Ag (Fm-3m), (001) surface, 12.2 Å film by rVV10 → E_vac − E_F 4.55 eV [experiment: work function 4.64 eV (fcc, single crystal, (001) face)]
Nb (niobium), slab model of the (110) surface, roughly 12 Å in thickness, outermost Nb sites occupied by Mn by DFT (PBE) → E_vac − E_F 3.54 eV
cubic AuAlGa(110) (F-43m, No. 216), film thickness 6.4 Å by WC → E_vac − E_F 4.54 eV
trigonal TiMoN2(10-10) (P-3m1, No. 164), film thickness 7.4 Å by DFT (PBEsol) → E_vac − E_F 4.31 eV
Ru (Fm-3m), (110) surface, 5.3 Å film by optB86b-vdW → E_vac − E_F 4.83 eV [experiment: Ru (hcp, P63/mmc): work function 4.71 eV (298 K)]
beta-tin(110) (I41/amd, No. 141), film thickness 6.2 Å by DFT (PBE) → E_vac − E_F 4.10 eV [experiment: Sn (I41/amd): work function 4.3 eV (clean surface)]
monoclinic IrTe2 (iridium ditelluride) (C2/m, No. 12), (100) face, film thickness 10.1 Å by optB88-vdW → E_vac − E_F 4.90 eV [experiment: IrTe2 (P-3m1): work function 5.3 eV (single crystal, (001) face, 298 K, photoemission secondary-electron edge)]
AlN, Si substituting for Al in a sheet, 1 in 16 by DFT (PBE) (remark: doubtful: the k-mesh, or the interpolation on it, may be too coarse) → E_vac − E_F 2.36 eV
MoP (P-6m2), (11-20) surface, 11.2 Å film by DFT (PBEsol) → E_vac − E_F 4.62 eV
TiWC (P3m1), (11-20) surface, 6.0 Å film by DFT-LDA → E_vac − E_F 3.48 eV
PtCuAl4 (Cmme), (110) surface, 8.9 Å film by r2SCAN+rVV10 → E_vac − E_F 4.59 eV
orthorhombic WMo2Si6(001) (C222, No. 21), film thickness 19.7 Å by optB86b-vdW → E_vac − E_F 4.38 eV
cubic Ba (barium) (Fm-3m, No. 225), (111) face, film thickness 14.3 Å by MS2 → E_vac − E_F 2.40 eV [experiment: Ba (Im-3m): work function 2.5 eV (approximate value, photoelectric)]
monoclinic FeMoGe2(001) (P21, No. 4), film thickness 9.8 Å by DFT (PBE) → E_vac − E_F 4.44 eV
monoclinic Ti2SiGe3(100) (C2, No. 5), film thickness 4.3 Å by DFT-LDA → E_vac − E_F 4.58 eV
Mo (molybdenum), slab model of the (110) surface, roughly 9 Å in thickness, outermost Mo sites occupied by Fe by r2SCAN meta-GGA → E_vac − E_F 4.27 eV
TaW, slab model of the (010) surface, t_film ≈ 12 Å, surface ∥ parent {110}_cubic, outermost Ta → Ti by DFT (PBE) → E_vac − E_F 4.57 eV
WMnAs (P4/nmm), (100) surface, 7.5 Å film by DFT (PBE) (remark: doubtful) → E_vac − E_F 4.74 eV
C49 hafnium disilicide(001) (Cmcm, No. 63), film thickness 5.5 Å by r2SCAN meta-GGA → E_vac − E_F 4.36 eV [experiment: HfSi2 (Cmcm): work function 4.51 eV (298 K)]
WRuO4 (Cmmm), (010) surface, 3.4 Å film by vdW-DF-C09 → E_vac − E_F 5.86 eV
hexagonal Ni2PAs(11-20) (P-6m2, No. 187), film thickness 3.5 Å by DFT (PBEsol) → E_vac − E_F 4.81 eV
CrMnB8 (C2/m), (100) surface, 8.1 Å film by DFT (PBE) → E_vac − E_F 5.38 eV
SrSi2 (strontium disilicide), slab model of the (001) surface, roughly 8 Å in thickness, outermost Si sites occupied by Pb by AM05 → E_vac − E_F 3.27 eV
monoclinic CoNiGeSi(100) (P21, No. 4), film thickness 13.7 Å by DFT (PBE) → E_vac − E_F 4.68 eV